Li3LaAs2 (P-3m1) by HSE06 => ρ_calc 4.488 g/cm³, average distance from each atom to its closest neighbor 2.699 Å, lattice parameter along the a axis 4.335 Å, cell parameter along the c axis 7.036 Å, mean bond length between the As site and its 10 nearest neighbours 2.882 Å; vs observed: a = 4.357 Å (single crystal, single-crystal X-ray diffraction)
GaPSiTe (P3m1) by rev-vdW-DF2 => E_f -0.09 eV/atom
LaMoN3 (Pmc21), -0.8% uniaxial strain along [010] by PBEsol => lowest ω_opt(Γ) (< 0 if imaginary) -167.1 1/cm
intermetallic AgCu₂Sn₂ (P6̄m2) by LDA => lowest ω_opt(Γ) (< 0 if imaginary) -45.83 1/cm
RbHS (Cmcm), at 6 GPa by AM05 => lowest ω_opt(Γ) (< 0 if imaginary) -29.98 1/cm, average electronic part of the relative permittivity 3.568, static refractive index n(0) averaged over directions 1.889
ZrPtAl (P-62m) by PBEsol => cell volume per atom 17.5 A^3/atom
Ga4AlAs2Sb3 (Imm2) by r2SCAN => E_f -0.32 eV/atom
Mg2Cd2Hg2Te3S3 (C2) by r2SCAN => Voigt–Reuss–Hill shear modulus 15.34 GPa, aggregate Young's modulus Y (VRH) 41.49 GPa, highest phonon frequency at q = 0 for the cell used in the calculation 337.1 1/cm, enthalpy of mixing ΔH_mix from the Imm2 end members MgCdHgS₃ and MgCdHgTe₃ 23.41 meV atom⁻¹, νH 0.353, aggregate compressional wave velocity VP 3.517 km/s